First-principles data

We ran rVV10 on monoclinic ordered Sn$_{0.75}$Ge$_{0.25}$O [No. 8] and found that its ΔH$_{f}$ is -1.28 eV atom⁻¹.

When trigonal AlLa$_{5}$O$_{9}$ [No. 156] is calculated with HSE06@PBE, the calculated lowest direct band-gap energy E$_{dir}$ is 4.263 eV.

We ran MACE-MPA-0 (machine-learned potential) on Ge5SiN8 [Pm] (-2% uniaxial strain along [001]) and found that its elastic strain energy is 2.568 meV/atom and its applied uniaxial stress (σ > 0 for tension) is -3.517 GPa.

We ran PBEsol on trigonal Al$_{3}$NiRh [No. 156] and found that its average DOS within approximately ±0.2 eV of the Fermi level is 0.394 states/eV per atom.

We ran PBE+D3(BJ) on trigonal Cl$_{6}$PbSi [No. 149] and found that its conduction-band effective mass is 1.32 m₀.

When Sr2HfRuO6 [P4/mmm] is calculated with PBEsol (remark: not the ground state), the ΔH$_{f}$ is -2.67 eV atom⁻¹.

We ran PBEsol on tetragonal CrLi$_{12}$MoN$_{8}$ [No. 115] and found that its theoretical density is 2.767 g/cm^3, its mean nearest-neighbour (NN) spacing is 1.933 Å, its cell parameter a is 6.517 Å, its unit cell dimension c is 4.849 Å and its ⟨d$_{NN}$⟩ (Cr site, 4-fold coordination) is 1.755 Å.

We ran PBEsol on orthorhombic CrKLaO$_{3}$ [No. 44] (at the lattice parameters of KYCrO$_{3}$) and found that its average DOS within approximately ±0.2 eV of the Fermi level is 0.431 states/eV per atom, its electron spin polarization in an energy window around E$_{F}$ is 69.04 % and its maximum site-projected spin moment is 2.037 μ_B.

When SnGeSi2O8 [Pmmm] (+0.5% uniaxial strain along [010]) is calculated with PBEsol, the longest Ge–neighbour distance in the first coordination sphere is 1.977 Å and the average lateral strain is -0.081 %.

We ran SevenNet-l3i5 (machine-learned potential) on tetragonal MgRuSn$_{4}$ [No. 140] and found that its ΔH$_{f}$ is -0.20 eV atom⁻¹.

We ran PBEsol on orthorhombic MoNbO$_{5}$ [No. 38] (ε$_{biax}$ = +2.4% in the (001) plane) and found that its cell parameter a is 3.886 Å, its unit-cell edge length b is 3.923 Å, its unit cell dimension c is 12.61 Å, its theoretical density is 4.647 g/cm^3, its mean nearest-neighbour (NN) spacing is 1.926 Å and its shortest Nb–neighbor distance in the first coordination shell is 1.843 Å.

We ran TPSS on a 2D sheet of BiS$_{3}$Sb and found that its E$_{vac}$ − E$_{CBM}$ is 4.27 eV.

When anti-NiAs-type niobium mononitride is calculated with LDA, the bulk modulus is 344 GPa. When NbN (hexagonal epsilon, P63/mmc) is measured, the bulk modulus is 373 GPa (ceramic, 300 K, ultrasonic measurements).

We ran PBE on tetragonal ordered Hf$_{0.5}$Ti$_{0.5}$O$_{2}$ [No. 115] and found that its calculated band gap is 2.37 eV. In experiments on Hf0.5Ti0.5O2 (orthorhombic, Pbcn), the optical gap is 3.42 eV (film, annealed, indirect allowed transition, XPS Hf:Ti 0.38:0.62, optical absorption).

We ran PBEsol on Na2Zn2CSe [P4mm] (+1.2% uniaxial strain along [001]) and found that its calculated band gap is 0.53 eV.

We ran PBE on Ti2MnCN2 [P3m1] and found that its net magnetic moment μ is 0.26 μB/atom.

We ran PBEsol on trigonal AlBIn$_{4}$N$_{6}$ [No. 156] (at 4 GPa) and found that its relative volume change is -2.498 %.

When monoclinic ordered Ge$_{0.625}$Si$_{0.375}$ [No. 8] (ε_[100] = +4.5%, uniaxial) is calculated with PBEsol (remark: doubtful), the elastic strain energy is 19.60 meV/atom.

When cubic iron [No. 225] is calculated with PET-OMat-S (machine-learned potential), the cell volume per atom is 10.3 Å3/atom. Experimentally, Fe (Fm-3m) has a volume of 11.58 Å³/atom (diffraction).

When monoclinic MoReSe$_{4}$ [No. 8] (ε_[100] = -1.2%, uniaxial) is calculated with rev-vdW-DF2, the average DOS within approximately ±0.2 eV of the Fermi level is 0.438 states/eV per atom, the elastic strain energy is 0.486 meV/atom and the applied uniaxial stress (σ > 0 for tension) is -0.537 GPa.

When tetragonal Hf$_{2}$LiO$_{6}$Sb [No. 121] (at 4 GPa) is calculated with PBEsol, the conduction-band effective mass is 0.47 m₀.

We ran SevenNet-l3i5 (machine-learned potential) on trigonal GeO$_{2}$Zn [No. 156] (at the lattice parameters of CdZnO$_{2}$) and found that its elastic stiffness c11 is 52.02 GPa, its elastic stiffness c12 is 39.07 GPa, its elastic stiffness c13 is 17.34 GPa, its elastic stiffness c33 is 40.01 GPa and its elastic stiffness c44 is -26.05 GPa.

When rhombohedral AgFLuP [No. 160] (at 2 GPa) is calculated with PBE+D3(BJ), the calculated lowest direct band-gap energy E$_{dir}$ is 0.717 eV.

When orthorhombic H$_{4}$MnNa [No. 65] is calculated with PBEsol, the theoretical density is 2.285 g/cm^3, the mean nearest-neighbour (NN) spacing is 1.737 Å, the cell parameter a is 6.468 Å, the unit-cell edge length b is 6.772 Å, the unit cell dimension c is 2.719 Å and the mean first-shell distance ⟨R⟩ for the H site is 1.691 Å.

We ran EAM (force field) on rhombohedral Al$_{2}$Co$_{2}$Cu [No. 160] (remark: without LO-TO splitting) and found that its ω$_{max}$(Γ) is 298 cm^-1.

When tetragonal zirconium silicon sulfide [No. 129] (ε_[100] = +1.6%, uniaxial) is calculated with PET-MAD-S 1.6 (machine-learned potential), the cell volume per atom is 17.2 Å3/atom. In the lab, unstrained ZrSiS (P4/nmm) shows a volume of 16.86 Å³/atom (diffraction).

We ran HSE06 on orthorhombic ordered Zr$_{0.5}$Ti$_{0.5}$O$_{2}$ [No. 65] (ε$_{biax}$ = +1.6% in the (100) plane) and found that its calculated band gap is 3.60 eV. In the lab, unstrained Zr0.5Ti0.5O2 (alloy, Pbcn) shows a band gap of 3.65 eV (diffuse reflectance at room temperature).

We ran rVV10 on monoclinic ordered GeS$_{0.5}$Se$_{0.5}$ [No. 14] and found that its cell volume per atom is 23.9 Å3/atom.

We ran MS2 on defect chalcopyrite HgGa2Se4 [I-4] (-1.5% uniaxial strain along [001]) and found that its conduction-band effective mass is 0.14 m₀.

When tetragonal barium monoxide [No. 129] is calculated with PBE, the ε(0) is 17.3. Experimentally, BaO (Fm-3m) has a static permittivity of 34 (at 248 and 333 K, 600 MHz).

We ran PBEsol on trigonal ordered Mo$_{0.5}$W$_{0.5}$ [No. 156] and found that its ΔH$_{f}$ is 0.40 eV atom⁻¹.

We ran GLLB-SC on tetragonal Br$_{6}$Cs$_{2}$PbSn [No. 123] (ε$_{biax}$ = +1.2% in the (110) plane) and found that its calculated lowest direct band-gap energy E$_{dir}$ is 2.116 eV.